Formula & Symmetry & System & observed & Method & Remark & Result \\
\hline
Ba4 Ca1 Ge4 Mg3 & Pm, #6 & - & - & r²SCAN & - & V/N 29.7 A^3/atom \\
Ga3 La2 Rh4 Zn1 & P-4m2, #115 & neutral point defect v(Rh) (site 2 of 3), pure-element reservoirs, 30-atom supercell & - & r²SCAN+rVV10+SOC & doubtful: it includes the strain energy of another functional's geometry & E_form 1.97 eV \\
Cu2 Ni1 O5 Si1 & C2/m, #12 & - & - & GGA-PBEsol & doubtful & V/N 11.1 A^3/atom \\
cubic perovskite SrFeO3 & Pm-3m & - & saturation moment per atom 0.7 μB (in a saturating field, 4 K, pulsed-field magnetization along [111]) & GGA-PBEsol & - & total magnetic moment per atom 0.68 μB per atom \\
CrSb3S8 & R-3m & sheet, 1 layer & - & r²SCAN+rVV10 & - & total magnetic moment per atom 0.16 μB per atom \\
(10-10) F6 Ni1 Pb1 surface & R-3, #148 & film 4.5 angstroms in thickness & - & GGA-PBEsol & - & E_vac − E_VBM 7.25 eV \\
(010) Al3 Sr2 Zn1 surface & Cm, #8 & film 4.7 angstroms in thickness & - & r²SCAN & - & theoretical E_gap 0.00 eV \\
Ga1 La5 Ru2 & Fmmm, #69 & point defect Lu(La) (site 1 of 3), sublattice concentration 1/20 & - & PET-OMat-S (machine-learned potential) & - & energy of substitution -0.24 eV \\
hexagonal WSi2 & P6222 & Cu substituting for W, 1 in 9 & - & GGA-PBEsol & - & energy of substitution 2.64 eV \\
Fe2 Ge1 Hf1 & Fm-3m, #225 & - & - & GGA-PBEsol & without LO-TO splitting & highest Γ-point phonon frequency 275 cm-1 \\
Al4 Ga2 P3 Sb3 & P-4m2, #115 & neutral point defect v(Al) (site 2 of 2), pure-element reservoirs, 24-atom supercell & - & GGA-PBEsol & - & E_form 2.80 eV \\
Hf1 Se10 Zr1 & Amm2, #38 & - & - & LDA & - & ΔHf -0.70 eV per atom \\
Cu2 Ga1 In1 Pt4 & I4/mmm, #139 & - & - & HSE & - & mean density of states in a window of roughly ±0.4 eV centred on EF 0.193 states/eV per atom \\
Li2La4AgAuO4Se4 & I-42m & - & - & B1WC & - & theoretical E_gap 2.46 eV \\
(10-10) Al1 Hf1 Pt1 surface & P-62m, #189 & film 18.4 angstroms in thickness & - & LDA & - & mean density of states in a window of roughly ±0.2 eV centred on EF 0.502 states/eV per atom \\
S4 Sn1 Zr1 & Imma, #74 & - & - & GGA-PBEsol & doubtful: the result may have an error that comes from the set-up or the analysis & effective mass of electrons 0.29 mₑ \\
K2Mo3As3 & P-6m2 & - & - & r²SCAN & - & lattice constant a 10.18 Å; c 4.436 Å \\
KInAu2I4 & I222 & - & - & HSE & - & V/N 41.4 A^3/atom \\
(10-11) Mg2 Pt3 Sc2 surface & R-3m, #166 & film 11.6 angstroms in thickness & - & MS1 & doubtful: it includes the strain energy of another functional's geometry & γ_surf 1.54 J/m2 \\
Mo4 Se10 Ta1 & P1, #1 & sheet, 2-layer stack & - & r²SCAN+D3(BJ) & - & energy of cleavage 0.51 J/m2 \\
Ge1 In2 La3 & P-3m1, #164 & - & - & GGA-PBEsol & - & V/N 27.8 A^3/atom \\
Al2 Ga1 P1 Sb2 & Cm, #8 & neutral point defect Sb(P), pure-element reservoirs, 30-atom supercell & - & r²SCAN+rVV10 & doubtful: it includes the strain energy of another functional's geometry & E_form 0.70 eV \\
C9 Ge1 Mo2 Si6 W2 & Cm, #8 & widely separated impurity pair & - & r²SCAN & doubtful: the reference from which the result counts may be unsound & energy change ΔE on forming the pair from isolated defects -0.231 eV \\
(100) I5 In4 Rb1 surface & I4/m, #87 & film 10.9 angstroms in thickness & - & LDA & - & E_vac − E_VBM 4.72 eV \\